Computed values

CeThAsTe2 (Cmcm) | DFT-r2SCAN (remark: the magnetic order is undecided) | maximum local magnetic moment 1.04 μB | Js 0.00 T
Zn-doped (10^17.6 cm⁻³) InSe alloyed with 10% GaSe and grown at 650 °C with an anion share of 0.9 | r2SCAN (remark: in holes, at the solubility limit) | base-10 logarithm of the doping limit per cm³ 17.40
scheelite-type CaMoO4 (I41/a) | r2SCAN+rVV10 | net magnetization 0.00 μ_B/atom
beta-divanadium pentoxide | r2SCAN+rVV10 | net magnetization 0.00 μ_B/atom
SnS, doped with 10^20.35 cm⁻³ Na, grown at 700 °C with anion share 1 | HSE (33% exact exchange) | acceptor ionization energy EA 0.00140 eV
GaN: GaN with 1 C and 1 O added, and 1 N removed, in charge state +2, structure 0c1b67 | PBEsol | energy difference ΔE with respect to the starting configuration -4.57 eV
ReO3F (Cmc21) | r2SCAN+rVV10 | E_form -1.83 eV per atom
TlInF6 (R-3) | r2SCAN+rVV10 | net magnetization 0.00 μ_B/atom
La3AsS3 (Cc, monoclinic) | r2SCAN+rVV10 | net magnetization 0.00 μ_B/atom
CsTc2P2 (I4/mmm), (001) surface | DFT-PBE | WF 1.24 eV
ScSi (I41/amd) | DFT-r2SCAN | average volume per atom 18.0 Å³ per atom
Na2GeTeO6 (R3) | an optimally tuned hybrid with spin-orbit coupling | calculated band gap Eg 6.17 eV
rock-salt yttrium(II) oxide | DFT-PBE | average volume per atom 14.0 Å³ per atom
Sr3PO4N (P63mc, hexagonal) | DFT-r2SCAN | E_form -2.58 eV per atom
BaB4O7 (barium tetraborate) (P21212, orthorhombic) | DFT-r2SCAN | average volume per atom 8.9 Å³ per atom
ZnCo2O4 (zinc cobaltite) (Fd-3m, cubic) | DFT-HSE06 | calculated band gap Eg 4.01 eV [measured: ZnCo2O4 (Fd-3m): band gap 1.3 eV (film, x-ray photoemission and absorption with optical spectroscopy)]
SrBeSi2N4 (P-62c) | DFT-r2SCAN | net magnetization 0.00 μ_B/atom
(111)-oriented ThRh surface (Cmcm, orthorhombic) | DFT-PBE | surface energy 1.10 J/m^2
HfO2: the (−111) surface of monoclinic HfO2 with 4 H added and 1 O removed, structure 65ca68 | PBEsol | energy difference ΔE with respect to the starting configuration -1.86 eV
IrZn (Pm-3m, cubic) | DFT-r2SCAN | E_form -0.17 eV per atom
(001)-oriented LaCuSnSb surface (P4/nmm, tetragonal) | learned potential, on a structure that it relaxed and DFT didn't | hydrogen adsorption energy predicted by a machine-learning interatomic potential on a structure optimised by the potential rather than by DFT -0.21 eV | MLIP adsorption energy of CH3 at the MLIP-relaxed geometry, without DFT relaxation 0.49 eV | adsorption energy difference (H minus CH3) from a machine-learning interatomic potential at its own optimized geometry without DFT reoptimization -0.70 eV
ThCu2P2 (P-3m1, trigonal) | DFT (LDA) | calculated band gap Eg 0.00 eV
SrAgBi (P63/mmc) | r2SCAN+rVV10 | E_form -0.71 eV per atom
(10-11)-oriented LiLa2Ir3 surface (R-3m, rhombohedral) | DFT-PBE | surface energy 1.20 J/m^2